Simulation summary

## (11-20)-oriented ordered CdSe0.5Te0.5 surface (R3m), 4.5 Å film
DFT (PBEsol) results
surface energy: 0.2 J/m2

## ordered Si0.5Ge2.5N4 (Pm), Al replacing Ge (site 3 of 5), 1 in 10
PET-OMat-S+D3(BJ) (machine-learned potential) results
substitution energy: -1.4 eV

## ordered Ta0.25Nb0.75 (Fm-3m)
DFT (PBEsol) results
lattice constant a: 6.547 Å
density: 10.88 g/cm³
mean distance to the nearest neighbour: 2.835 Å
shortest distance between two atoms: 2.835 Å

## zinc-blende CdSe (F-43m), Ag substituting for Cd, 1 in 16
RPBE results
remark: doubtful
net spin moment of the cell: 0.000 μB
largest spin moment on one atom: 0.000 μB

## (110)-oriented magnesia surface, 22.5 Å film
DFT (PBEsol) results
remark: doubtful: it includes the strain energy of another functional's geometry
surface energy: 2.5 J/m2
experimental value: MgO (Fm-3m): mean surface energy = 1 J/m² (298 K)

## ordered Cd0.5Zn0.5O (P3m1)
DFT (PBEsol) results
energy of formation: -1.2 eV/atom

## ordered Sn0.25Ge0.75Te (Pm-3m)
PET-MAD-S 1.6 (machine-learned potential) results
volume: 28 Å³/atom

## (001)-oriented Ni3Ta surface (Pmmn), 13.5 Å film
DFT (r2SCAN) results
surface energy: 2.8 J/m2

## SnSi2Ge3 (Cmc2_1)
GFN1-xTB (tight binding) results
volume: 24 Å³/atom

## inverse spinel cadmium indium oxide (Imma), neutral In vacancy (6-fold site), 28-atom cell
DFT (PBEsol) results
theoretical widest gap near the Fermi level: 0.367 eV
theoretical gap between filled and empty levels: 0.000 eV

## ZnInAlO4 (R3m), neutral Zn vacancy, 49-atom cell
DFT (PBEsol) results
net spin moment of the cell: 2 μB
largest spin moment on one atom: 0.333 μB

## (10-10)-oriented wurtzite zinc telluride surface, 7.5 Å film
DFT (PBE) results
electron affinity: 3.5 eV
experimental value: ZnTe (F-43m): electron affinity = 3.5 eV (300 K)

## zinc tungsten oxide (C2/c), free-standing 2D crystal, 3 layers
r²SCAN+rVV10 results
electron affinity: 4.3 eV

## (010)-oriented Cu2Ni surface (Immm), 10.6 Å film
PET-OMat-S (machine-learned potential) results
surface energy: 1.9 J/m2

## ScGaAl2N4 (Pm), neutral N vacancy (next to 1 Al, 1 Ga and 2 Sc), under +3% of biaxial strain in the (010) plane ({11-20} on the underlying hexagonal axes), 32-atom cell
DFT (PBE) results
net spin moment of the cell: 1 μB
largest spin moment on one atom: 0.125 μB

## Hf2CSn MAX phase, Y replacing Hf, 6.25% Y
DFT (PBEsol) results
density of states within about 0.4 eV of the Fermi level: 0.321 states/eV per atom

## (11-20)-oriented ZnCd2Te3 surface (P3m1), 6.9 Å film
DFT (LDA) results
ionization energy: 5.5 eV

## Mg5Ge (R32)
DFT (PBE) results
lattice constant a: 5.431 Å
lattice constant c: 15.15 Å

## (010)-oriented ordered Hf0.5Ti0.5Si surface (P2_1/m), 3.7 Å film
DFT (PBE) results
remark: doubtful
work function: 4.2 eV

## GeSi4C (P3m1)
DFT (PBE) results
density of states within about 0.4 eV of the Fermi level: 0.060 states/eV per atom

## BaSrTiSnO6 (Pmmm)
DFT (PBEsol) results
energy of formation: -2.8 eV/atom

## (11-20)-oriented trigonal strontium digermanide surface, 4.1 Å film
RPBE+D3 results
ionization energy: 3.5 eV

## SnGe2SeTe2 (P3m1), neutral Ge-on-Se antisite defect, 24-atom cell
DFT (r2SCAN) results
mean outward shift of the defect site's first shell of neighbours: -0.117 Å
largest shift of a host atom: 0.143 Å

## MoV2O8, Hf replacing vanadium (site 2 of 2) in a sheet, 1 in 6
hybrid DFT (HSE06) results
remark: doubtful
electron affinity: 6.8 eV

## Al4P3N (P-43m), C replacing P, 1 in 12
DFT (PBE) results
lattice constant a: 5.156 Å
mean distance from the doped site to its 4 nearest neighbours: 1.989 Å
change in volume per atom: -3.334 %

## Nb2SrLi2O7 (Cmcm), neutral O vacancy (site 2 of 4), 24-atom cell, from the pure elements
MACE-MPA-0 (machine-learned potential) results
defect formation energy: 5.1 eV

## ilmenite-type manganese metastannate, neutral native Mn interstitial, 40-atom cell, from the pure elements
DFT (PBE) results
defect formation energy: 2.9 eV

## Cs2Rb2Cl3Br (Pmm2), Te substituting for Cl (next to 4 Br, 2 Cl, 4 Cs and 4 Rb), under +0.8% of biaxial strain in the (100) plane ({110} on the underlying tetragonal axes), 16.7% Te
PBE+D3 results
remark: doubtful
net spin moment of the cell: 1 μB
largest spin moment on one atom: 0.656 μB

## WMoSe4 (C2/m), sheet, 1 layer
PBE0@PBE results
ionization energy: 5.7 eV

## (001)-oriented α-lead difluoride surface, 11.7 Å film
RPBE results
ionization energy: 6.4 eV

## Pb3MgI8 (P2/m)
PET-OMat-S+D3(BJ) (machine-learned potential) results
volume: 40 Å³/atom

## pyrite-type rhodium diselenide (Pa-3)
DFT (PBE) results
volume: 19 Å³/atom
experimental value: volume = 17.84 Å³/atom (diffraction)